DFT results

Al5Ga3As8 (Cm), Cm ordering, 50% unlike pairs | PET-MAD-S 1.6 (machine-learned potential) | volume: 22.9 Å³/atom
Al5Pt4Ir (P4/mmm) | PET-OMat-S (machine-learned potential) | volume: 14.5 Å³/atom
Ir2Pd2CoNi3Si4 (Fmm2), Fmm2 order | PBEsol | volume: 12.2 Å³/atom
Sr2Al2O5 (Immm) | r2SCAN | volume: 19.9 Å³/atom
BaRh3Cu2 (P6/mmm) | HSE06 | volume: 17.3 Å³/atom
MoB (I41/amd) | PBEsol | volume: 10.2 Å³/atom [experimental value: volume 10.23 Å³/atom (diffraction)]
CdCuAgSiTe4 (I-4), (001) biaxial strain, ε = -0.8% | PBEsol | volume: 28.8 Å³/atom
SnC (tin carbide) (P63mc), uniaxial strain ∥ [11-20]: +0.8% | PBEsol | volume: 15.9 Å³/atom
AgCrNb2 (P4/mmm) | vdW-DF3-opt2 | volume: 16.3 Å³/atom
CuMo2Al3 (P4/mmm), (001) biaxial strain, ε = +2% | r2SCAN | volume: 15.2 Å³/atom
Al4CuCo3 (P2/m), uniaxial strain ∥ [001]: +2.4% | r2SCAN | volume: 12.0 Å³/atom
Al3RuHf2 (P63/mmc), uniaxial strain ∥ [11-20]: +1.2% | r2SCAN | volume: 16.8 Å³/atom